rev-vdW-DF2 predicts that GeSb2S4 (R3m) (-2.4% biaxial strain in the (0001) plane) has a strain along the (0001) plane normal of 2.811 %.
GGA-PBEsol gives monoclinic RuWN2 (Cc) a density of electronic states g(E) within roughly 0.4 eV on either side of the Fermi level of 0.422 states/eV per atom.
WC gives tetragonal TiHf3CN3 (P4mm) a density of electronic states g(E) within roughly 0.2 eV on either side of the Fermi level of 0.319 states/eV per atom.
GGA-PBEsol gives orthorhombic InAl2N3 (Immm) (keeping the Sc2InN3 lattice) a computed energy gap of 0.9 eV.
rSCAN gives Sc2O2S (P63/mmc) (+1.5% uniaxial strain along [1-100]) a hole effective mass mh* harmonically averaged over directions of 0.827 m_0.
rigid-ion Morse (force field) predicts that tetragonal GeSiO4 (P-42_1m) has a volume per atom of 9 Å³/atom.
GGA-PBEsol predicts that orthorhombic AlInSb2 (Pmn2_1) (under biaxial strain of -1.5% in the (100) plane) has a volume per atom of 31 Å³/atom.
RPBE gives CaPbZr2O6 (I-42m) (on the lattice of SrPbZr2O6) (remark: doubtful) an effective mass of electrons of 0.52 m_0.
Experimentally, Zn (P63/mmc) has a density of 7.133 g/cm³ (at STP) and a = 2.66, c = 4.95 Å (hcp). GGA-PBEsol predicts that hcp Zn (P6_3/mmc) has a ρ_calc of 7.645 g cm⁻³, an average nearest-neighbor distance of 2.608 Å, a lattice parameter a of 2.608 Å, a lattice parameter c of 4.822 Å and a mean distance d_avg of the 12 nearest atoms from the Zn site of 2.725 Å.
r²SCAN gives Mg2SnSiN4 (C2) (+1.2% biaxial strain in the (001) plane) a computed energy gap of 2.6 eV.
Measurements on Si3N4 (Fd-3m) find a formation enthalpy of -776 kJ/mol (powder, oxide melt drop solution calorimetry). PBE+D2 predicts that cubic Si3N4 (remark: doubtful: it includes the strain energy of another functional's geometry) has a formation energy of -1.1 eV per atom.
GGA-PBE predicts that orthorhombic TaZrC2 (Pmm2) has a formation energy of -0.2 eV per atom.